When Ti3NbSi4 in Pm, #6 is calculated with DFT (PBEsol), the E_f is -0.81 eV/atom. We ran r2SCAN meta-GGA on ZnNbF6 in P312 (at 20 GPa) (remark: without LO-TO splitting) and found that its highest optical phonon frequency at Γ is 690 cm-1. We ran HSE06 hybrid DFT on TiHf2N3 in I4/mmm, #139 and found that its E_f is -1.77 eV/atom. When NaKS in P4/nmm, #129 is calculated with AM05, the mean atomic volume is 26.1 Å^3/atom. We ran rev-vdW-DF2 on ordered Ti3Te0.5Se1.5 in Amm2, #38 (remark: doubtful: it includes the strain energy of another functional's geometry) and found that its E_f is -0.83 eV/atom. When Ta2TiCN2 in P3m1, #156 (at the lattice parameters of TiW2CN2) is calculated with optB86b-vdW, the net magnetic moment μ is 0.09 Bohr magnetons per atom. We ran DFT (PBEsol) on ordered In0.2Al0.8Sb in R3m, #160 and found that its elastic stiffness coefficient c13 is 28.14 GPa, its elastic stiffness coefficient c33 is 98.32 GPa, its elastic stiffness coefficient c44 is 23.89 GPa, its Poisson's ratio (Voigt–Reuss–Hill average) is 0.276, its HV (empirical estimate) is 4.090 GPa and its polycrystalline longitudinal sound velocity is 4.373 km/s. When Zn2Cu2Ca3P4 in P-3m1, #164 (uniaxial strain ∥ [0001]: -3%) is calculated with DFT (PBEsol), the mean atomic volume is 17.8 Å^3/atom. Measurements on unstrained Zn2Cu2Ca3P4 (P-3m1) find a volume of 18.71 Å³/atom (diffraction). We ran HSE06 hybrid DFT on ScLuB2O6 in R-3, #148 (uniaxial strain ∥ [0001]: +0.5%) and found that its theoretical E_gap is 6.58 eV. We ran r2SCAN meta-GGA on CdCu2GeSeTe3 in Cm, #8 (under biaxial strain of +1.5% in the (001) plane, other dimensions fixed) (remark: without LO-TO splitting) and found that its highest optical phonon frequency at Γ is 224 cm-1. We ran DFT (PBEsol) on NbGaPb2O6 in P4/mmm, #123 and found that its elastic stiffness coefficient c13 is 116.2 GPa, its elastic stiffness coefficient c33 is 270.6 GPa, its elastic stiffness coefficient c44 is 88.17 GPa, its Poisson's ratio (Voigt–Reuss–Hill average) is 0.279, its polycrystalline longitudinal sound velocity is 5.814 km/s and its polycrystalline transverse sound velocity is 3.217 km/s. We ran DFT-LDA on ordered LaSe0.75S0.25 in Pm-3m, #221 and found that its theoretical E_gap is 0.00 eV. We ran PBEsol+DMFT on TaCrAs2 in P-3m1, #164 and found that its maximum long-time d-shell magnetic moment in the paramagnetic phase is 3.247 Bohr magnetons and its largest instantaneous d-shell magnetic moment is 3.512 Bohr magnetons. When Al2Ge in P63/mmc, #194 is calculated with PBEsol+D3, the mean atomic volume is 22.0 Å^3/atom. When 2H-AlAgO2 (under +1.12% shear between [11-20] and [0001]) is calculated with HSE06 hybrid DFT, the theoretical E_gap is 2.88 eV. Measurements on unstrained AlAgO2 (β, cristobalite type) find a band gap of 2.95 eV. When TlLi2AsS4 in I-42m, #121 is calculated with DFT-LDA, the softest optical mode frequency at q = 0 (negative if unstable) is 44.56 cm-1. When Sn2Rh in I4/mcm, #140 (+3% biaxial strain parallel to (110)) is calculated with WC, the mean atomic volume is 20.6 Å^3/atom. In the lab, unstrained Sn2Rh (I4/mcm) shows a volume of 19.37 Å³/atom (diffraction). We ran DFT (PBEsol) on Sr3S2Te in P-3m1 and found that its static dielectric constant is 12.1. When Bi2Mn2Ba in I4/mmm, #139 (P = 0.5 GPa) is calculated with BEEF-vdW, the mean atomic volume is 29.9 Å^3/atom. When ZnTl2SiTe4 in I-42m, #121 is calculated with DFT (PBEsol) (remark: doubtful: the gap is so narrow that the bands may be inverted), the CBM effective mass is 0.36 m0. We ran PET-OMat-S (machine-learned potential) on rock-salt ZnO in Fm-3m, #225 (uniaxial strain ∥ [001]: +1%) and found that its mean atomic volume is 10.2 Å^3/atom. Experimentally, unstrained ZnO (P63mc) has a volume of 11.90 Å³/atom (293 K, diffraction). We ran SevenNet-l3i5 (machine-learned potential) on HfSn2GeO8 in Cmm2 and found that its bulk modulus is 191 GPa. We ran r2SCAN meta-GGA on Ti3Nb in I4/mmm, #139 and found that its theoretical E_gap is 0.00 eV. In experiments on Ti3Nb (phase not stated), the band gap is 0 eV (a metal, no gap). When Pt2ZrSe6 in P-3m1, #164 is calculated with HSE06+D3(BJ), the E_f is -0.82 eV/atom.